- HfNb5CN5 (P3m1), at 12 GPa: DFT (PBE) DOS near E_F (about ±0.4 eV) 0.398 states/eV per atom
- LiVTe2 (R-3m, #166): PET-OMat-S (machine-learned potential) VRH shear modulus G 13.47 GPa, VRH Young's modulus 35.58 GPa, elastic stiffness c11 56.39 GPa, elastic stiffness c12 23.58 GPa, elastic stiffness c13 23.88 GPa, elastic stiffness c33 43.81 GPa
- FeNbO4 (iron(III) niobate) (Cmmm, #65), AFM, alternating (110) planes: LAK highest spin magnetic moment among all atomic sites 4.155 μ_B
- GeSiO4 (I4_1md, #109): SCAN m_e* 0.33 m₀
- Pb2STe (Pmm2, #25), biaxial ε_∥ = +3%, (100) plane: DFT (PBEsol) (remark: doubtful: the gap is so narrow that the bands may be inverted) harmonic mean of the directional hole effective masses 0.116 m₀
- Ca2Mn2N (P4/mmm), +0.5% biaxial strain in the (001) plane: DFT (PBE) DOS near E_F (about ±0.4 eV) 0.807 states/eV per atom, strain-induced change in total energy 0.372 meV/atom, mean in-plane stress σ_∥ (positive = tensile) 0.510 GPa
- WSSe, isolated sheet: DFT (r2SCAN) (remark: doubtful) electron work function 4.9 eV
- Pd6GeSi2 (P-6, #174): revPBE (remark: doubtful: it includes the strain energy of another functional's geometry) E_form -0.6 eV/atom
- GaSe (gallium selenide), isolated sheet, +1.5% in-plane biaxial strain: SCAN theoretical band gap E_g 2.0 eV
- InGaO3 (R32, #155), biaxial ε_∥ = -1%, (11-20) plane: optB88-vdW m_e* 0.17 m₀
- TiIrO4 (Cmmm, #65), ε = +1.5% along [001], all other strain components zero: DFT (PBEsol) mean nearest-neighbour (NN) spacing 1.978 Å, shortest Ir–X distance (X in the first shell) 1.975 Å, largest Ir–ligand distance in the first coordination shell 1.988 Å
- ScY2InO6 (R3): DFT (PBEsol) (remark: doubtful) harmonic mean of the directional hole effective masses 2.357 m₀
- Ga2AlN2As (P3m1, #156): WC DOS near E_F (about ±0.2 eV) 0.150 states/eV per atom
- InPb2VO6 (Amm2, #38): DFT (PBEsol) m_e* 1.22 m₀
- WMoSe2Te2 (P3m1, #156): DFT (PBE) theoretical band gap E_g 0.5 eV
- VReSe2S2, isolated sheet, uniaxial strain ε_yy = +0.5%, y in-plane and ⊥ shortest lattice vector: DFT (PBEsol) (remark: doubtful) ionization energy 5.4 eV
- ZnO (P4/mmm), -1% biaxial strain in the (001) plane: LDA+U volume per atom 13 Å³ per atom; vs measured: unstrained ZnO (P63mc): volume = 11.80 Å³/atom (diffraction)
- Al2NP (R-3m), -0.75% uniaxial strain along [1-100]: DFT (PBEsol) c 16.61 Å, density 3.478 g cm⁻³, mean nearest-neighbour (NN) spacing 2.197 Å, shortest N–X distance (X in the first shell) 2.122 Å, largest N–ligand distance in the first coordination shell 2.164 Å, avg. transverse strain ε_T 0.318 %
- Cs2LiBiCl6 (P4/mmm, #123): PBEsol+D3(BJ) E_form -1.8 eV/atom
- Zr4S4Te3Se, sheet, on the lattice of Sn4S4Te3Se: DFT (LDA) ionization energy 5.1 eV
- Ta2GaAl (Pmmm, #47), under biaxial strain of -2.25% in the (001) plane, other dimensions fixed: SevenNet-0 (machine-learned potential) (remark: doubtful: it relaxed to a cell whose proportions differ from the given one's by over 8%) strain-induced change in total energy 18.78 meV/atom, mean in-plane stress σ_∥ (positive = tensile) -8.470 GPa
- AlB2-type zirconium diboride: TPSS DOS near E_F (about ±0.2 eV) 0.104 states/eV per atom
- BN (boron nitride) (Fmm2, #42): DFT (LDA) energy relative to the P-6m2 phase 2.30 meV/atom
- GeSi13 (Cm, #8): Tersoff (force field) lowest zone-centre optic mode frequency (negative when imaginary) 122.5 1/cm